Simulation summary

Within AM05, PtAuSn4 (101) [P4/mmm] (7.6-Å-thick slab) is found to have an E_vac − E_F of 3.92 eV.

Within r²SCAN, Cs2TlMnCl6 (110) [Fm-3m] (14.9-Å-thick slab) is found to have a DOS near E_F (about ±0.2 eV) of 0.161 states/eV per atom, a degree of spin polarisation around E_F of 100 % and a maximum local spin moment of 4.228 μ_B.

The (100) surface of Ag8In3 [C2/m] (13.5 Å film) was studied in OFR2, where its DOS near E_F (about ±0.2 eV) equals 0.339 states/eV per atom.

Measurements on Se (P21/c) find a volume of 29.81 Å³/atom (299 K, diffraction). Within r²SCAN, Se [Pm-3m] is found to have a volume of 22.3 Å^3/atom.

AuCd-type MoPt was studied in vdW-DF2, where its volume equals 16.7 Å^3/atom.

A two-dimensional crystal of SnS2 [R-3m] (2 layers thick) was studied in PET-OMAD-S+D3(BJ) (machine-learned potential), where its cleavage energy E_cl equals 0.52 J m-2.

A Li substitutional on Ga in Cr2GaC MAX phase [P63/mmc] (1 in every 8 substituted) was studied in r²SCAN, where its DOS near E_F (about ±0.4 eV) equals 0.745 states/eV per atom.

A (001)-oriented film of YRuSn2 (roughly 11 angstroms thick, using the ordered phase's crystallographic axes, outermost tin atoms replaced by lead) was studied in WC, where its E_vac − E_F equals 3.66 eV.

AlB2P2As (100) [I-4m2] (3.4-Å-thick slab) was studied in SCAN, where its E_vac − E_CBM equals 3.77 eV.

Within GGA-PBEsol, Ge substituting for Si in HoMn2Si2 [I4/mmm] (25% Ge) is found to have a DOS near E_F (about ±0.4 eV) of 1.416 states/eV per atom, a degree of spin polarisation around E_F of -62.86 %, a total magnetization of the cell of 14.59 μ_B and a maximum local spin moment of 3.668 μ_B.

A neutral vacant Mg site (site 3 of 3) in Mg3InAlO6 [R3m] (vs. pure elements, 33 atoms/cell) was studied in WC (remark: doubtful: it includes the strain energy of another functional's geometry), where its E_f equals 9.18 eV.

CsNa2TaS4 (100) [I-42m] (7.2-Å-thick slab) was studied in r²SCAN, where its E_vac − E_CBM equals 2.98 eV.

Within optPBE-vdW, Ni substituting for Co in MnCo2Sn [Fm-3m] (1 in 16) (remark: doubtful: the average over energy may be far from the value at the Fermi level itself, and can even change the other way) is found to have a degree of spin polarisation around E_F of 34.37 %.

Within CHGNet 0.3.0 (machine-learned potential), RhSnPb [Ima2] is found to have a volume of 21.8 Å^3/atom.

An In substitutional on Zr (12-fold site) in Zr5Te4 [I4/m] (1 in every 15 substituted) was studied in r²SCAN, where its substitution energy E_sub equals 0.88 eV.

A Cl substitutional on S (3-fold site) in Sb2S2Se [C2/m] (1 in every 12 substituted) was studied in MS1 (remark: doubtful: it includes the strain energy of another functional's geometry), where its substitution energy E_sub equals 0.12 eV.

Within HSE, a neutral vacant Te site in ZrPtS3Te [P3m1] (simulation box of 24 atoms) is found to have a calculated largest gap near E_F of 0.272 eV and a calculated energy gap between occupied and unoccupied states of 0.272 eV.

Within LDA, the (10-10) surface of ScGaAl2O6 [P-3m1] (10.9 Å film) (remark: doubtful: it includes the strain energy of another functional's geometry) is found to have an E_surf of 1.52 J m-2.

PdPt3Te5Se3 [R3] was studied in r²SCAN, where its volume equals 22.8 Å^3/atom.

An I substitutional on Te (site 2 of 2) in La8Bi3Te4Se [R-3m] (1 in every 8 substituted) was studied in r²SCAN, where its DOS near E_F (about ±0.4 eV) equals 0.569 states/eV per atom.

MgCo4Ga3 (11-20) [R-3m] (6.1-Å-thick slab) was studied in PET-OMat-S (machine-learned potential), where its E_surf equals 1.53 J m-2.

Within r²SCAN, Sc4ZrRh5 (110) [P4/mmm] (4.5-Å-thick slab) is found to have an E_surf of 1.63 J m-2.

Within HSEsol, Zr2PtSi2Ge [Pmn21] is found to have a DOS near E_F (about ±0.4 eV) of 0.276 states/eV per atom.

Within r²SCAN, BaSrIr4CuSb3 [I212121] is found to have a calculated VBM–CBM gap of 0.00 eV.

Br substituting for B in AlB2-type NbB2 [P6/mmm] (6.25% Br) was studied in PBEsol+DMFT, where its largest paramagnetic-state d-shell local moment at long times equals 0.094 μ_B and its highest instantaneous on-site magnetic moment of the d electrons equals 1.697 μ_B.

CaWO4 (100) [I41/amd] (11.0-Å-thick slab) was studied in r²SCAN, where its E_surf equals 0.42 J m-2.

Within HISS, CoNi2Al4 (0001) [R-3m] (12.9-Å-thick slab) is found to have an E_vac − E_F of 4.46 eV.

AuNiSb [F-43m] was studied in WC, where its DOS near E_F (about ±0.4 eV) equals 0.566 states/eV per atom.

Within HSE, CrCdO6I (11-20) [P312] (10.2-Å-thick slab) (remark: not the ground state) is found to have an E_surf of 0.94 J m-2.

Fe2Pt2PdMn2Ni [C2/m] was studied in r²SCAN (remark: doubtful: it relaxed to a cell whose proportions differ from the given one's by over 8%), where its volume equals 13.9 Å^3/atom.

A neutral H interstitial in ThIrSi3 [I4mm] (25-atom cell) was studied in r²SCAN+SOC, where its DOS near E_F (about ±0.4 eV) equals 0.337 states/eV per atom.

A Nb substitutional on Zr in ZrPd7As2 [I4/mmm] (1 in every 5 substituted) was studied in r²SCAN, where its DOS near E_F (about ±0.4 eV) equals 0.457 states/eV per atom.